ZrNiCu$_4$ (F$\bar{4}$3m) by DFT (PBEsol) => softest optical mode frequency at q = 0 (negative if unstable) 97.01 cm⁻¹, λ$_{ep}$ 0.165, conduction-electron mean free path at 300 K 11.38 nm
CdSiAs2 (P-4m2) by HSE06 hybrid DFT (remark: doubtful) => theoretical E$_g$ 0.29 eV [observed: CdSiAs2 (I-42d): band gap = 1.6 eV]
V4AuAlC2 (P-6m2) by r2SCAN meta-GGA => lattice parameter a 2.916 angstrom, c-axis lattice parameter 13.16 angstrom, mass density 7.741 g cm⁻³, average nearest-neighbor distance 2.194 angstrom
MnP-type tungsten phosphide (Pnma) by r2SCAN meta-GGA (remark: without LO-TO splitting) => maximum zone-center phonon frequency (no LO-TO splitting) 427 cm⁻¹
RuIr$_2$ (P$\bar{3}$m1) by HSE12 => DOS within ~0.2 eV of E$_F$ 0.559 states/eV per atom, mean Fermi speed 9.778 10⁵ m/s
RhPt$_2$Si (C2/m) by DFT (PBEsol) => lattice parameter a 7.681 angstrom, cell parameter along the b axis 7.542 angstrom, c-axis lattice parameter 5.389 angstrom, mass density 15.42 g cm⁻³, average nearest-neighbor distance 2.415 angstrom, interaxial angle β in the conventional cell 134.0 degrees
Si$_3$C (P$\bar{3}$m1) by GFN1-xTB (tight binding) => cell volume per atom 16.3 Å3/atom
mercury indium selenide (HgIn$_2$Se$_4$) (P$\bar{4}$2m) by RPA@r²SCAN => enthalpy of formation -0.55 eV atom⁻¹
La2YAlO6 (R-3) by r2SCAN meta-GGA => elastic stiffness coefficient c$_{33}$ 260.7 GPa, elastic stiffness coefficient c$_{44}$ 46.77 GPa, Poisson's ratio (Voigt–Reuss–Hill average) 0.339, longitudinal acoustic velocity (polycrystalline average) 6.175 km s⁻¹, transverse wave speed c$_T$ in a polycrystalline solid 3.046 km s⁻¹, elastic-constant Debye temperature T$_D$ 432.5 K
Ta$_2$Nb$_2$CN (P3m1), ε$_{biax}$ = +2% in the (11$\bar{2}$0) plane, all other strains zero by r²SCAN+SOC => DOS within ~0.2 eV of E$_F$ 0.397 states/eV per atom, E$_{strain}$ 20.28 meV per atom, mean in-plane stress σ$_∥$ (positive = tensile) 11.18 GPa
In$_4$BAs$_4$Sb (R3m) by r2SCAN meta-GGA => mass density 5.499 g cm⁻³, average nearest-neighbor distance 2.502 angstrom, lattice parameter a 4.225 angstrom, c-axis lattice parameter 52.24 angstrom, average In-site bond length (4 nearest neighbors) 2.654 angstrom
BiCuO$_2$ (P6$_3$/mmc) by DFT (PBEsol) (remark: without LO-TO splitting) => maximum zone-center phonon frequency (no LO-TO splitting) 688 cm⁻¹
HfSn3S6Se2 (C2/m) by DFT (PBEsol) => cell volume per atom 23.8 Å3/atom
FrKCl$_2$ (R$\bar{3}$m) by mBEEF => cell volume per atom 38.6 Å3/atom
Al$_3$BN$_4$ (P$\bar{4}$3m) by r²SCAN+D4 (remark: without LO-TO splitting) => maximum zone-center phonon frequency (no LO-TO splitting) 791 cm⁻¹
ordered Ga$_{0.4}$Al$_{0.6}$As$_{0.8}$Sb$_{0.2}$ (R3m) by DFT-LDA (remark: doubtful: it includes the strain energy of another functional's geometry) => enthalpy of formation -0.31 eV atom⁻¹
RuB (P-6m2), +3.6% biaxial strain in the (11-20) plane, other dimensions held by HSE06 hybrid DFT => DOS within ~0.2 eV of E$_F$ 0.219 states/eV per atom, mean Fermi speed 8.150 10⁵ m/s, E$_{strain}$ 63.87 meV per atom, mean in-plane stress σ$_∥$ (positive = tensile) 26.56 GPa
Y$_2$Ru$_3$Ni (R$\bar{3}$m) by r2SCAN meta-GGA => theoretical E$_g$ 0.00 eV
CdGeAsSb (Cc), biaxial ε$_∥$ = -1%, (100) plane by DFT (PBEsol) => E$_{strain}$ 1.810 meV per atom, mean in-plane stress σ$_∥$ (positive = tensile) -1.052 GPa
TiGe$_3$ (I4/mmm) by DFT-LDA => softest optical mode frequency at q = 0 (negative if unstable) 44.13 cm⁻¹
wurtzite BP (P63mc), +2.25% biaxial strain in the (11-20) plane by PET-OMAD-S (machine-learned potential) (remark: without LO-TO splitting) => maximum zone-center phonon frequency (no LO-TO splitting) 772 cm⁻¹ [observed: unstrained BP (zinc blende, F-43m): highest zone-centre phonon = 794 cm⁻¹ (300 K, Raman scattering)]
Ta$_2$W$_3$Ti$_2$ (R$\bar{3}$m), in the unit cell of Ta$_2$W$_3$Mo$_2$ by BEEF-vdW => DOS within ~0.2 eV of E$_F$ 1.294 states/eV per atom
BeMn$_3$Te$_4$ (P3m1) by HSE06 hybrid DFT (remark: not the ground state) => total magnetic moment per atom 1.87 μ_B/atom
TiRuGe (P$\bar{6}$2m) by MACE-MPA-0 (machine-learned potential) (remark: doubtful: it relaxed to a cell whose proportions differ from the given one's by over 8%) => G$_{VRH}$ 59.49 GPa, Young's modulus E in the Hill approximation 161.0 GPa, elastic stiffness coefficient c$_{11}$ 296.9 GPa, elastic stiffness coefficient c$_{12}$ 143.8 GPa, elastic stiffness coefficient c$_{13}$ 163.3 GPa, elastic stiffness coefficient c$_{33}$ 177.4 GPa